Relaxed structures from a DFT study of Cd on C's site in SiC (F-43m)

They can include metastable forms and reference structures, such as a clean host or a free molecule. Learned potentials proposed many of the starting structures, and made any amorphous part.

A periodic cell (C35CdSi36, charge +2, net moment 2 μB), relaxed in HSE06 with forces of up to 0.16 eV/Å left:
72
Lattice="0 -4.3567 8.7134 8.7134 0 4.3567 -4.3567 8.7134 0" pbc="T T T"
Cd 1.274 1.206 1.136
C -1.161 3.332 1.072
Si -2.235 4.404 2.19
Si 0.046 6.479 2.184
Si -0.309 2.407 2.402
Si 2.437 -0.307 2.458
C 1.071 -1.162 3.345
C -1.153 1.081 3.332
C 3.322 1.085 3.32
C 1.095 3.279 3.268
C -1.091 5.437 3.278
C 3.263 5.435 3.262
C 1.1 7.612 3.269
Si 2.167 6.5 4.344
Si -0.006 0.002 4.378
Si 4.405 -0.009 4.396
Si 2.182 2.183 4.358
Si 6.502 2.192 4.358
Si -0.01 4.366 4.382
Si 4.348 4.354 4.355
Si -2.177 6.484 4.415
C 3.277 -1.094 5.448
C 1.079 1.122 5.415
C 3.268 3.265 5.441
C 1.119 5.434 5.428
C 5.413 5.465 5.445
C 5.463 1.097 5.468
C -1.098 3.268 5.452
C -3.281 5.418 5.475
C 3.239 7.614 5.466
Si -0.011 -2.172 6.51
Si 2.184 0.063 6.472
Si -0.008 2.184 6.536
Si 4.357 2.19 6.536
Si -2.185 4.348 6.533
Si 2.186 4.345 6.537
Si 0.057 6.534 6.494
Si 6.52 0.009 6.551
Si 4.344 6.525 6.55
C 1.063 -1.013 7.534
C 5.447 -1.091 7.623
C -1.101 1.093 7.618
C 3.271 1.093 7.614
C -3.271 3.259 7.631
C 1.09 3.259 7.618
C 5.433 3.276 7.633
C -1.028 5.423 7.555
C 3.256 5.443 7.628
Si 2.479 -1.857 8.333
Si 6.532 -2.177 8.709
Si -0.006 0.023 8.704
Si 4.388 0.032 8.701
Si -2.183 2.159 8.725
Si 2.18 2.174 8.703
Si 0.014 4.342 8.706
Si 4.339 4.356 8.719
Si 6.49 2.196 8.76
C 5.432 -3.271 9.786
C 3.302 -1.074 9.807
C 7.608 -1.088 9.801
C 1.112 1.061 9.79
C 5.431 1.096 9.829
C -1.027 3.191 9.797
C 3.256 3.262 9.804
Si 4.374 -2.192 10.888
Si 2.183 0 10.876
Si 6.528 -0.003 10.898
Si 4.333 2.155 10.876
Si 2.143 4.348 10.856
C 7.579 -3.246 11.95
C 5.432 -1.088 11.977
Si 4.126 4.182 12.88

A periodic cell (C35CdSi36, charge -1, net moment 3 μB), relaxed in HSE06 with forces of up to 0.17 eV/Å left:
72
Lattice="0 -4.3567 8.7134 8.7134 0 4.3567 -4.3567 8.7134 0" pbc="T T T"
Cd 1.101 1.141 1.097
C -1.168 3.353 1.084
Si -2.226 4.404 2.192
Si 0.041 6.486 2.183
Si 2.431 -0.249 2.411
Si -0.272 2.41 2.433
C 1.079 -1.143 3.327
C 3.331 1.099 3.325
C 1.099 3.332 3.327
C -1.092 5.446 3.277
C 3.264 5.436 3.264
C 1.092 7.616 3.262
C -1.173 1.084 3.372
Si 2.159 6.5 4.341
Si -0.01 0.004 4.368
Si 4.405 -0.003 4.392
Si 2.184 2.196 4.355
Si 6.53 2.195 4.36
Si -0.009 4.38 4.393
Si 4.35 4.357 4.353
Si -2.172 6.504 4.4
C 3.278 -1.085 5.443
C 1.087 1.115 5.42
C 3.276 3.27 5.447
C 1.112 5.442 5.44
C 5.41 5.476 5.446
C 5.477 1.101 5.473
C -1.093 3.268 5.455
C -3.277 5.423 5.47
C 3.206 7.573 5.457
Si -0.004 -2.175 6.531
Si 2.188 0.039 6.496
Si -0.004 2.186 6.536
Si 4.362 2.192 6.542
Si -2.176 4.346 6.54
Si 2.187 4.352 6.539
Si 0.05 6.544 6.496
Si 4.336 6.54 6.545
Si 6.545 0.006 6.557
C -1.005 5.428 7.522
C 5.452 -1.087 7.619
C 1.082 -1.03 7.554
C -1.088 1.087 7.618
C 3.274 1.095 7.613
C -3.271 3.209 7.578
C 1.095 3.258 7.618
C 5.435 3.278 7.634
C 3.261 5.445 7.633
Si 2.453 -1.954 8.448
Si 6.531 -2.17 8.706
Si 0 0.001 8.708
Si 4.394 0.033 8.696
Si -2.183 2.166 8.708
Si 2.184 2.175 8.699
Si -0.004 4.345 8.687
Si 4.342 4.353 8.716
Si 6.494 2.195 8.763
C 5.415 -3.267 9.773
C 7.617 -1.093 9.804
C 3.346 -1.027 9.805
C 1.119 1.057 9.793
C 5.437 1.093 9.82
C -1.026 3.189 9.787
C 3.255 3.262 9.796
Si 2.135 4.35 10.849
Si 4.366 -2.171 10.888
Si 2.193 -0.015 10.89
Si 6.534 -0.002 10.896
Si 4.335 2.146 10.869
C 7.558 -3.256 11.92
C 5.445 -1.087 11.983
Si 4.115 4.132 12.845

A periodic cell (C35CdSi36, charge -1, net moment 1 μB), relaxed in HSE06 with forces of up to 0.14 eV/Å left:
72
Lattice="0 -4.3567 8.7134 8.7134 0 4.3567 -4.3567 8.7134 0" pbc="T T T"
Cd 1.113 1.087 1.11
C -1.161 3.346 1.077
Si -2.216 4.397 2.188
Si 0.031 6.489 2.182
Si 2.417 -0.204 2.432
Si -0.238 2.395 2.405
C 1.107 3.334 3.321
C -1.091 5.44 3.283
C 3.265 5.438 3.263
C 1.098 7.609 3.265
C 1.085 -1.166 3.357
C -1.158 1.083 3.353
C 3.376 1.098 3.37
Si 0.001 0.004 4.363
Si 4.417 -0.005 4.404
Si 2.195 2.194 4.35
Si 6.53 2.19 4.354
Si -0.005 4.372 4.391
Si 4.354 4.365 4.356
Si -2.173 6.498 4.408
Si 2.169 6.503 4.35
C 1.094 1.123 5.414
C 1.101 5.446 5.44
C 3.213 7.584 5.446
C 3.286 -1.091 5.452
C 5.491 1.097 5.48
C -1.096 3.268 5.453
C 3.279 3.276 5.451
C -3.274 5.414 5.481
C 5.416 5.475 5.453
Si -0.013 -2.175 6.522
Si 2.189 0.043 6.487
Si -0.004 2.186 6.53
Si 4.369 2.191 6.537
Si -2.185 4.339 6.549
Si 2.183 4.359 6.536
Si 0.039 6.534 6.515
Si 4.344 6.552 6.546
Si 6.554 0.005 6.554
C 1.074 -1.011 7.531
C -1.023 5.427 7.54
C 5.453 -1.087 7.619
C -1.093 1.095 7.617
C 3.278 1.096 7.609
C -3.28 3.205 7.577
C 1.093 3.261 7.616
C 5.436 3.28 7.636
C 3.26 5.448 7.631
Si 2.39 -1.967 8.456
Si 6.528 -2.171 8.707
Si 0 0.009 8.704
Si 4.385 0.019 8.699
Si -2.186 2.177 8.719
Si 2.179 2.168 8.698
Si 6.507 2.187 8.749
Si -0.016 4.343 8.695
Si 4.343 4.358 8.721
C 5.406 -3.27 9.766
C 7.613 -1.085 9.799
C 3.33 -1.045 9.802
C 1.118 1.057 9.797
C 5.434 1.092 9.806
C -1.021 3.188 9.801
C 3.251 3.257 9.792
Si 2.124 4.35 10.837
Si 4.359 -2.182 10.889
Si 2.194 -0.012 10.884
Si 6.529 0.006 10.891
Si 4.34 2.146 10.87
C 7.521 -3.253 11.88
C 5.442 -1.081 11.98
Si 4.128 4.201 12.84

A periodic cell (C35CdSi36, charge +4), relaxed in DD-RSH-CAM:
72
Lattice="0 -4.3567 8.7134 8.7134 0 4.3567 -4.3567 8.7134 0" pbc="T T T"
Cd 1.093 1.105 1.105
C -1.11 3.306 1.081
Si -2.229 4.411 2.199
Si 0.052 6.489 2.187
Si 2.494 -0.303 2.491
Si -0.31 2.503 2.496
C 1.081 -1.11 3.304
C -1.106 1.09 3.305
C 3.305 1.108 3.299
C 1.112 3.3 3.296
C -1.084 5.45 3.281
C 3.271 5.44 3.268
C 1.098 7.621 3.272
Si 2.152 6.486 4.348
Si 0.01 0.015 4.396
Si 4.416 0.001 4.405
Si 2.188 2.191 4.388
Si 6.513 2.186 4.366
Si -0.006 4.394 4.414
Si 4.358 4.352 4.358
Si -2.166 6.498 4.416
C 1.087 1.117 5.443
C 3.278 3.274 5.45
C 5.432 5.461 5.442
C 3.283 -1.083 5.453
C 5.463 1.108 5.469
C -1.088 3.276 5.462
C -3.273 5.436 5.464
C 1.116 5.442 5.458
C 3.245 7.608 5.463
Si 0.004 -2.174 6.513
Si 6.526 0.019 6.542
Si 2.2 0.064 6.495
Si 4.362 2.198 6.543
Si -2.184 4.362 6.527
Si 4.357 6.518 6.541
Si 0.064 6.556 6.507
Si 0.003 2.192 6.553
Si 2.199 4.352 6.55
C 1.081 -1.055 7.598
C 5.462 -1.079 7.627
C -1.084 1.095 7.631
C 3.28 1.098 7.625
C -3.253 3.242 7.607
C 1.096 3.273 7.628
C 5.449 3.279 7.638
C -1.057 5.441 7.601
C 3.274 5.454 7.631
Si 2.492 -1.862 8.406
Si 6.554 -2.167 8.713
Si 0.01 0.036 8.717
Si 4.407 0.046 8.699
Si -2.178 2.153 8.721
Si 2.186 2.187 8.706
Si 0.035 4.363 8.713
Si 4.349 4.363 8.718
Si 6.495 2.207 8.773
C 5.447 -3.253 9.787
C 3.304 -1.064 9.819
C 7.631 -1.081 9.808
C 1.113 1.082 9.796
C 5.457 1.085 9.827
C -1.054 3.242 9.792
C 3.269 3.266 9.805
Si 2.142 4.35 10.843
Si 4.398 -2.176 10.891
Si 2.187 0.021 10.886
Si 6.55 -0.003 10.909
Si 4.342 2.135 10.853
C 7.598 -3.247 11.959
C 5.453 -1.085 11.987
Si 4.058 4.062 12.771

A periodic cell (C35CdSi36, charge +3, net moment 1 μB), relaxed in DD-RSH-CAM with forces of up to 0.13 eV/Å left:
72
Lattice="0 -4.3567 8.7134 8.7134 0 4.3567 -4.3567 8.7134 0" pbc="T T T"
C -1.123 3.293 1.084
Si -2.228 4.393 2.197
Si 0.029 6.499 2.189
Si 2.395 -0.259 2.433
Si -0.304 2.417 2.472
C 1.059 -1.121 3.306
C -1.15 1.072 3.33
C 3.28 1.1 3.282
C 1.097 3.285 3.283
C -1.096 5.444 3.276
C 3.264 5.436 3.266
C 1.091 7.616 3.268
Si 2.155 6.492 4.341
Si -0.013 0.003 4.391
Si 4.393 -0.008 4.383
Si 2.175 2.189 4.374
Si 6.508 2.179 4.365
Si 4.349 4.347 4.356
Si -0.017 4.378 4.394
Si -2.18 6.498 4.402
C 3.271 -1.089 5.438
C 1.072 1.115 5.431
C 3.268 3.265 5.444
C 1.117 5.431 5.434
C 5.423 5.453 5.444
C 5.448 1.095 5.46
C -1.098 3.268 5.455
C -3.279 5.43 5.463
C 3.23 7.594 5.468
Si -0.005 -2.181 6.518
Si 6.515 0.005 6.543
Si 2.189 0.063 6.484
Si -0.009 2.188 6.548
Si 4.355 2.193 6.538
Si 2.188 4.344 6.543
Si -2.186 4.353 6.528
Si 0.066 6.541 6.486
Si 4.341 6.512 6.544
C 1.064 -1.054 7.587
C 5.457 -1.09 7.628
C -1.094 1.09 7.631
C 3.272 1.1 7.623
C -3.267 3.249 7.62
C 1.089 3.262 7.625
C 5.439 3.27 7.636
C -1.032 5.417 7.566
C 3.261 5.441 7.63
Si 2.658 -1.724 8.231
Si 6.543 -2.177 8.713
Si -0.001 0.026 8.718
Si 4.407 0.049 8.702
Si -2.188 2.154 8.721
Si 2.179 2.184 8.707
Si 0.024 4.352 8.708
Si 4.341 4.353 8.717
Si 6.489 2.197 8.767
Cd 1.257 -2.997 9.657
C 5.44 -3.265 9.792
C 3.306 -1.061 9.827
C 7.617 -1.093 9.813
C 1.098 1.081 9.797
C 5.446 1.094 9.837
C -1.075 3.245 9.795
C 3.261 3.261 9.808
Si 4.385 -2.181 10.89
Si 2.178 0.015 10.886
Si 6.537 -0.008 10.91
Si 4.334 2.148 10.871
Si 2.147 4.344 10.858
C 7.601 -3.258 11.973
C 5.444 -1.094 11.988
Si 4.114 4.118 12.871

A periodic cell (C35CdSi36, charge +2), relaxed in DD-RSH-CAM:
72
Lattice="0 -4.3567 8.7134 8.7134 0 4.3567 -4.3567 8.7134 0" pbc="T T T"
Cd 1.183 1.479 1.034
C -1.149 3.304 1.079
Si -2.233 4.389 2.194
Si 0.028 6.495 2.186
Si 2.38 -0.245 2.387
Si -0.38 2.454 2.538
C 1.061 -1.118 3.291
C 3.278 1.092 3.273
C 1.104 3.284 3.292
C -1.098 5.44 3.272
C 3.265 5.434 3.266
C 1.093 7.61 3.264
C -1.188 1.053 3.361
Si 2.164 6.499 4.339
Si -0.018 -0.005 4.385
Si 4.385 -0.019 4.375
Si 2.175 2.179 4.37
Si 6.508 2.174 4.365
Si 4.348 4.342 4.353
Si -0.016 4.372 4.391
Si -2.178 6.503 4.391
C 3.272 -1.098 5.434
C 1.077 1.101 5.431
C 3.27 3.256 5.439
C 1.124 5.433 5.424
C 5.417 5.456 5.442
C 5.446 1.086 5.458
C -1.096 3.258 5.452
C -3.275 5.427 5.459
C 3.233 7.598 5.463
Si -0.003 -2.188 6.523
Si 2.192 0.038 6.497
Si 6.514 -0.006 6.548
Si -0.006 2.18 6.543
Si 4.352 2.185 6.537
Si -2.177 4.343 6.529
Si 2.188 4.339 6.536
Si 0.064 6.531 6.487
Si 4.335 6.516 6.541
C -0.995 5.393 7.532
C 1.064 -1.068 7.589
C 5.456 -1.1 7.628
C -1.093 1.082 7.626
C 3.274 1.091 7.622
C -3.267 3.246 7.619
C 1.098 3.25 7.619
C 5.432 3.263 7.635
C 3.261 5.435 7.628
Si 2.655 -1.79 8.244
Si 6.543 -2.182 8.709
Si -0.005 0.015 8.716
Si 4.396 0.028 8.702
Si -2.187 2.152 8.714
Si 2.185 2.175 8.704
Si 0.026 4.338 8.696
Si 4.34 4.347 8.716
Si 6.48 2.186 8.772
C 5.442 -3.275 9.791
C 3.313 -1.07 9.831
C 7.618 -1.103 9.814
C 1.1 1.07 9.797
C 5.431 1.087 9.844
C -1.065 3.229 9.788
C 3.261 3.256 9.808
Si 4.384 -2.187 10.889
Si 2.183 0.005 10.891
Si 6.533 -0.013 10.905
Si 4.334 2.149 10.88
Si 2.154 4.338 10.865
C 7.606 -3.265 11.977
C 5.444 -1.101 11.986
Si 4.16 4.149 12.906

A periodic cell (C35CdSi36, charge +1, net moment 3 μB), relaxed in DD-RSH-CAM:
72
Lattice="0 -4.3567 8.7134 8.7134 0 4.3567 -4.3567 8.7134 0" pbc="T T T"
Cd 1.096 1.078 1.093
C -1.147 3.334 1.076
Si -2.222 4.401 2.187
Si 0.037 6.487 2.179
Si 2.433 -0.258 2.439
Si -0.242 2.448 2.426
C 1.077 -1.151 3.337
C -1.13 1.089 3.32
C 3.334 1.099 3.327
C 1.109 3.337 3.321
C -1.091 5.444 3.279
C 3.267 5.44 3.265
C 1.092 7.612 3.266
Si 0.002 0.008 4.375
Si 4.406 -0.002 4.396
Si 2.188 2.196 4.363
Si 6.521 2.185 4.357
Si -0.007 4.385 4.401
Si 4.354 4.361 4.355
Si -2.176 6.495 4.409
Si 2.151 6.491 4.352
C 3.279 -1.088 5.449
C 1.09 1.12 5.421
C 3.277 3.275 5.449
C 5.42 5.469 5.448
C 5.472 1.099 5.47
C -1.093 3.271 5.453
C -3.276 5.42 5.472
C 1.094 5.444 5.454
C 3.206 7.573 5.455
Si -0.008 -2.178 6.518
Si 2.187 0.049 6.489
Si 6.536 0.008 6.545
Si -0.004 2.186 6.534
Si 4.364 2.192 6.538
Si -2.188 4.344 6.537
Si 2.183 4.355 6.54
Si 0.038 6.541 6.516
Si 4.341 6.531 6.542
C 5.452 -1.085 7.621
C 1.075 -1.025 7.553
C -1.091 1.092 7.617
C 3.276 1.096 7.613
C -3.269 3.201 7.573
C 1.09 3.262 7.618
C 5.442 3.278 7.632
C -1.05 5.435 7.572
C 3.262 5.445 7.632
Si 2.42 -1.913 8.46
Si 6.533 -2.174 8.708
Si 0 0.02 8.705
Si 4.397 0.034 8.699
Si -2.185 2.161 8.713
Si 2.18 2.174 8.7
Si 6.508 2.192 8.75
Si 0.003 4.351 8.7
Si 4.345 4.354 8.719
C 5.422 -3.268 9.775
C 7.618 -1.087 9.8
C 3.332 -1.036 9.811
C 1.113 1.065 9.794
C 5.45 1.09 9.802
C -1.033 3.202 9.791
C 3.256 3.258 9.796
Si 2.134 4.349 10.844
Si 4.376 -2.178 10.887
Si 2.193 0.006 10.886
Si 6.536 0.001 10.892
Si 4.344 2.136 10.856
C 7.555 -3.258 11.917
C 5.445 -1.083 11.981
Si 4.101 4.112 12.818

A periodic cell (C35CdSi36, net moment 2 μB), relaxed in DD-RSH-CAM:
72
Lattice="0 -4.3567 8.7134 8.7134 0 4.3567 -4.3567 8.7134 0" pbc="T T T"
Cd 1.101 1.165 1.099
C -1.165 3.342 1.073
Si -2.221 4.396 2.188
Si 0.035 6.488 2.179
Si 2.416 -0.244 2.411
Si -0.278 2.436 2.449
C 1.077 -1.147 3.329
C 3.33 1.097 3.321
C 1.109 3.336 3.326
C -1.093 5.444 3.278
C 3.266 5.44 3.265
C 1.093 7.611 3.264
C -1.165 1.078 3.351
Si 2.158 6.496 4.35
Si -0.007 0.005 4.371
Si 4.401 -0.005 4.391
Si 2.185 2.195 4.358
Si 6.523 2.187 4.359
Si -0.008 4.378 4.394
Si 4.354 4.36 4.355
Si -2.175 6.5 4.401
C 3.279 -1.09 5.444
C 1.09 1.116 5.418
C 3.278 3.271 5.446
C 1.1 5.447 5.445
C 5.416 5.472 5.449
C 5.471 1.095 5.47
C -1.093 3.268 5.453
C -3.274 5.42 5.472
C 3.205 7.575 5.455
Si -0.005 -2.179 6.524
Si 2.188 0.04 6.493
Si -0.003 2.185 6.532
Si 4.362 2.191 6.539
Si -2.18 4.341 6.541
Si 2.184 4.355 6.535
Si 0.041 6.538 6.511
Si 4.336 6.536 6.543
Si 6.537 0.003 6.553
C 1.075 -1.027 7.547
C -1.017 5.423 7.541
C 5.451 -1.088 7.622
C -1.089 1.09 7.617
C 3.278 1.093 7.613
C -3.273 3.208 7.582
C 1.096 3.257 7.616
C 5.436 3.277 7.634
C 3.261 5.444 7.632
Si 2.458 -1.924 8.435
Si 6.532 -2.173 8.707
Si 0 0.009 8.706
Si 4.396 0.029 8.701
Si -2.185 2.163 8.711
Si 2.184 2.171 8.699
Si 0.003 4.344 8.691
Si 4.344 4.352 8.719
Si 6.505 2.191 8.753
C 5.422 -3.272 9.775
C 7.616 -1.092 9.804
C 3.347 -1.031 9.814
C 1.115 1.06 9.794
C 5.442 1.095 9.812
C -1.03 3.197 9.79
C 3.256 3.257 9.799
Si 4.373 -2.177 10.886
Si 2.195 -0.006 10.888
Si 6.532 0.002 10.892
Si 4.342 2.142 10.867
Si 2.138 4.348 10.85
C 7.559 -3.26 11.923
C 5.445 -1.086 11.982
Si 4.125 4.138 12.855

A periodic cell (C35CdSi36, charge -2), relaxed in DD-RSH-CAM:
72
Lattice="0 -4.3567 8.7134 8.7134 0 4.3567 -4.3567 8.7134 0" pbc="T T T"
Cd 1.112 1.087 1.085
C -1.167 3.358 1.07
Si -2.214 4.396 2.187
Si 0.031 6.487 2.182
Si 2.388 -0.231 2.408
Si -0.193 2.443 2.389
C -1.127 1.093 3.32
C 1.117 3.37 3.345
C -1.091 5.439 3.282
C 3.268 5.439 3.267
C 1.094 7.605 3.266
C 1.079 -1.183 3.366
C 3.356 1.09 3.354
Si 2.193 2.2 4.343
Si 0.005 0.003 4.354
Si 4.403 -0.006 4.395
Si -2.184 2.188 4.374
Si 6.539 2.184 4.354
Si -0.01 4.382 4.403
Si 4.356 4.366 4.356
Si -2.175 6.492 4.409
Si 2.156 6.493 4.357
C 1.095 1.128 5.407
C 3.279 -1.092 5.452
C 5.486 1.094 5.474
C -1.096 3.272 5.455
C 3.279 3.277 5.45
C -3.274 5.408 5.486
C 1.075 5.45 5.461
C 5.415 5.476 5.455
C 3.186 7.549 5.451
Si -0.011 -2.18 6.53
Si 2.187 0.045 6.484
Si 6.561 0.003 6.546
Si -0.007 2.188 6.527
Si 4.369 2.191 6.537
Si 2.176 4.361 6.539
Si 0.017 6.536 6.539
Si 4.334 6.547 6.548
Si -2.192 4.334 6.563
C 1.067 -0.993 7.518
C 5.457 -1.084 7.62
C -1.092 1.096 7.613
C 3.277 1.098 7.607
C -3.279 3.174 7.56
C 1.087 3.261 7.618
C 5.44 3.278 7.632
C -1.056 5.436 7.573
C 3.258 5.44 7.636
Si 2.384 -1.899 8.491
Si 6.527 -2.173 8.708
Si -0.003 0.01 8.699
Si 4.401 0.03 8.695
Si -2.187 2.175 8.712
Si 2.18 2.169 8.697
Si -0.026 4.346 8.701
Si 4.346 4.351 8.722
C 5.406 -3.276 9.771
C 7.616 -1.088 9.798
C 3.363 -1.007 9.815
C 1.122 1.053 9.796
C 5.457 1.096 9.786
C -1.013 3.172 9.798
C 3.253 3.251 9.793
Si 2.133 4.346 10.848
Si 4.357 -2.181 10.889
Si 2.204 -0.006 10.891
Si 6.533 0.007 10.886
Si 4.348 2.136 10.862
C 7.53 -3.266 11.889
C 5.446 -1.084 11.981
Si 4.138 4.151 12.86

A periodic cell (C35CdSi36), relaxed in DD-RSH-CAM:
72
Lattice="0 -4.3567 8.7134 8.7134 0 4.3567 -4.3567 8.7134 0" pbc="T T T"
Cd 1.148 1.109 1.131
C -1.15 3.325 1.077
Si -2.217 4.393 2.189
Si 0.032 6.493 2.183
Si -0.294 2.378 2.441
Si 2.455 -0.196 2.471
C 1.088 -1.151 3.348
C 1.105 3.297 3.296
C -1.089 5.436 3.278
C 3.263 5.436 3.26
C 1.101 7.613 3.266
C -1.176 1.068 3.376
C 3.394 1.105 3.39
Si 2.178 6.51 4.343
Si 0 0.001 4.374
Si 4.428 -0.006 4.416
Si 2.2 2.188 4.362
Si 6.515 2.191 4.354
Si -0.003 4.365 4.38
Si 4.351 4.363 4.357
Si -2.171 6.497 4.403
C 3.287 -1.096 5.449
C 1.094 1.117 5.419
C -1.095 3.26 5.447
C 1.121 5.443 5.423
C 3.241 7.618 5.446
C 5.493 1.096 5.488
C 3.279 3.275 5.453
C -3.277 5.419 5.474
C 5.419 5.47 5.45
Si -0.018 -2.171 6.51
Si 2.191 0.04 6.487
Si -0.001 2.185 6.532
Si 4.367 2.187 6.54
Si -2.183 4.339 6.53
Si 2.19 4.36 6.536
Si 0.052 6.529 6.497
Si 4.354 6.552 6.544
Si 6.544 0.004 6.562
C 1.071 -1.028 7.541
C -1.004 5.41 7.513
C 5.447 -1.093 7.617
C -1.095 1.099 7.622
C 3.275 1.088 7.613
C -3.281 3.241 7.601
C 1.097 3.261 7.615
C 5.435 3.276 7.636
C 3.262 5.458 7.627
Si 2.431 -1.976 8.387
Si 6.527 -2.169 8.708
Si 0 0.014 8.708
Si 4.372 0.009 8.701
Si -2.187 2.179 8.727
Si 2.183 2.171 8.698
Si -0.008 4.342 8.69
Si 4.342 4.361 8.716
Si 6.489 2.183 8.762
C 5.403 -3.268 9.763
C 3.297 -1.081 9.802
C 7.609 -1.081 9.801
C 1.115 1.064 9.795
C 5.416 1.089 9.826
C -1.029 3.205 9.803
C 3.251 3.264 9.793
Si 2.115 4.354 10.828
Si 4.364 -2.187 10.894
Si 2.185 -0.011 10.879
Si 6.527 0.007 10.898
Si 4.332 2.155 10.876
C 7.508 -3.238 11.869
C 5.437 -1.077 11.98
Si 4.101 4.24 12.815

A periodic cell (C35CdSi36, charge +2), relaxed in DD-RSH-CAM:
72
Lattice="0 -4.3567 8.7134 8.7134 0 4.3567 -4.3567 8.7134 0" pbc="T T T"
Cd 1.283 1.208 1.13
C -1.16 3.331 1.07
Si -2.234 4.403 2.19
Si 0.045 6.481 2.184
Si -0.31 2.414 2.408
Si 2.443 -0.311 2.466
C 1.069 -1.162 3.345
C -1.15 1.079 3.33
C 3.324 1.088 3.322
C 1.097 3.28 3.269
C -1.092 5.437 3.277
C 3.263 5.435 3.263
C 1.1 7.612 3.269
Si 2.166 6.5 4.345
Si -0.006 0.002 4.379
Si 4.405 -0.009 4.396
Si 2.182 2.183 4.36
Si 6.502 2.19 4.358
Si -0.011 4.366 4.383
Si 4.347 4.353 4.356
Si -2.178 6.485 4.414
C 3.276 -1.094 5.448
C 1.079 1.121 5.416
C 3.268 3.266 5.441
C 1.117 5.435 5.43
C 5.413 5.465 5.445
C 5.463 1.096 5.469
C -1.099 3.267 5.452
C -3.281 5.417 5.474
C 3.238 7.613 5.466
Si -0.011 -2.173 6.509
Si 2.183 0.062 6.473
Si -0.008 2.184 6.536
Si 4.357 2.19 6.536
Si -2.187 4.347 6.532
Si 2.186 4.346 6.537
Si 0.054 6.534 6.496
Si 4.344 6.525 6.549
Si 6.521 0.009 6.551
C 1.059 -1.014 7.535
C 5.448 -1.092 7.622
C -1.101 1.093 7.619
C 3.271 1.094 7.615
C -3.271 3.257 7.629
C 1.09 3.259 7.618
C 5.434 3.275 7.633
C -1.032 5.42 7.558
C 3.256 5.443 7.628
Si 2.492 -1.841 8.321
Si 6.533 -2.177 8.708
Si -0.006 0.024 8.704
Si 4.387 0.03 8.7
Si -2.184 2.159 8.725
Si 2.179 2.175 8.703
Si 0.014 4.342 8.706
Si 4.339 4.355 8.718
Si 6.491 2.194 8.759
C 5.431 -3.27 9.785
C 3.301 -1.075 9.811
C 7.608 -1.088 9.801
C 1.111 1.062 9.791
C 5.431 1.095 9.828
C -1.028 3.192 9.795
C 3.256 3.262 9.804
Si 4.376 -2.192 10.889
Si 2.183 0.001 10.877
Si 6.528 -0.003 10.899
Si 4.333 2.154 10.875
Si 2.142 4.348 10.855
C 7.577 -3.246 11.949
C 5.433 -1.088 11.978
Si 4.123 4.179 12.876

A periodic cell (C35CdSi36, charge -1, net moment 3 μB), relaxed in DD-RSH-CAM:
72
Lattice="0 -4.3567 8.7134 8.7134 0 4.3567 -4.3567 8.7134 0" pbc="T T T"
Cd 1.098 1.14 1.099
C -1.164 3.35 1.079
Si -2.221 4.399 2.193
Si 0.035 6.489 2.184
Si 2.432 -0.253 2.417
Si -0.27 2.419 2.434
C 1.075 -1.142 3.327
C 3.329 1.101 3.324
C 1.106 3.332 3.324
C -1.092 5.445 3.281
C 3.265 5.437 3.263
C 1.093 7.613 3.264
C -1.165 1.082 3.364
Si 2.162 6.499 4.344
Si -0.008 0.007 4.372
Si 4.402 -0.004 4.388
Si 2.184 2.197 4.357
Si 6.528 2.193 4.359
Si -0.006 4.376 4.392
Si 4.35 4.357 4.352
Si -2.173 6.508 4.397
C 3.279 -1.086 5.445
C 1.092 1.114 5.425
C 3.276 3.271 5.448
C 1.106 5.447 5.441
C 5.475 1.098 5.47
C -1.092 3.269 5.455
C -3.274 5.424 5.469
C 5.413 5.47 5.45
C 3.208 7.574 5.459
Si -0.006 -2.175 6.527
Si 2.189 0.036 6.502
Si -0.004 2.186 6.536
Si 4.364 2.194 6.54
Si -2.178 4.345 6.54
Si 2.185 4.355 6.537
Si 0.045 6.543 6.505
Si 4.336 6.537 6.545
Si 6.544 0.008 6.555
C -1.015 5.426 7.529
C 5.453 -1.085 7.618
C 1.076 -1.032 7.554
C -1.09 1.088 7.617
C 3.277 1.097 7.612
C -3.269 3.208 7.579
C 1.095 3.259 7.617
C 5.437 3.277 7.636
C 3.26 5.444 7.633
Si 2.453 -1.944 8.447
Si 6.53 -2.171 8.705
Si 0 0.005 8.707
Si 4.392 0.03 8.697
Si -2.186 2.163 8.709
Si 2.183 2.174 8.697
Si -0.003 4.345 8.688
Si 4.343 4.354 8.717
Si 6.503 2.193 8.759
C 5.418 -3.271 9.774
C 7.616 -1.092 9.803
C 3.344 -1.029 9.809
C 1.116 1.062 9.795
C 5.437 1.096 9.813
C -1.031 3.191 9.785
C 3.256 3.259 9.795
Si 4.368 -2.173 10.887
Si 2.193 -0.01 10.888
Si 6.532 0 10.894
Si 4.337 2.146 10.869
Si 2.138 4.347 10.851
C 7.56 -3.255 11.919
C 5.445 -1.087 11.982
Si 4.112 4.128 12.841
